crystal	space group	system	theory	remark	result	lab value
(0 1 1)-oriented Zr6C2O surface	Pnnm, #58	-	BEEF-vdW, on RPBE's structures	-	energy of adsorption Ead of hydrogen at the BEEF-vdW level -1.02 eV	-
ZnCd3Te4	I-42m, #121	-	G0W0@r2SCAN (with r2SCAN's spin-orbit coupling added)	-	calculated G0W0+SOC direct band gap 1.72 eV; calculated G₀W₀+SOC gap difference Eg(direct) − Eg(fundamental) 0.00 eV	-
GeAs4Se7	P-3m1	Sb on Ge's site	the study of a defect (r2SCAN+rVV10, against HSE06's band edges)	-	defect formation energy at mid-gap under the most favorable growth conditions 0.13 eV	-
Al3ReY2	R-3m, #166	-	r²SCAN	-	weighted surface energy γ̄ (Wulff shape) 1.55 J/m^2; fraction of the Wulff shape covered by the predominant {hkl} family 39 %; equilibrium morphology flatness 1; equilibrium crystal shape (ECS) elongation 1.21; equilibrium crystal shape (ECS) sphericity Ψ 0.97; formation energy of a 5 nm nanoparticle -0.225 eV per atom	-
(3 1 1)-oriented RuNbB surface	Pmma, #51	-	r²SCAN	-	non-dissociative H2O adsorption energy with the r2SCAN functional -1.08 eV	-
AlSrSiN3	Cc, #9	-	HSE06	-	calculated direct gap Eg^dir 4.73 eV	-
calcite-type SrCO3	R-3c, #167	-	r2SCAN+U ΔSCF, scaled to measurement	in a strongly distorted host	estimated lowest 4f→5d absorption energy of Ce³⁺ 4.10 eV	-
Cd3MgTe4	P-43m, #215	-	r²SCAN	-	elastic shear modulus 14 GPa; E 37 GPa	-
InBiBa2Se5	Cmc2_1, #36	-	r2SCAN+rVV10	-	volume per atom 30 Å3/atom	volume 30.29 Å³/atom (293 K, diffraction)
HgRb4Se3	Cc, #9	-	DD-r2SCANH with spin-orbit coupling	-	Eg^dir − Eg (DD-r2SCANH) 0.00 eV	-
(1 0 0)-oriented Sn2BeMgP4 surface	I-4, #82	-	r²SCAN	-	non-dissociative H2 adsorption energy with the r2SCAN functional -0.10 eV	-
Fe4Co	I4/m	(501) surface	r²SCAN	-	electron work function 4.1 eV	-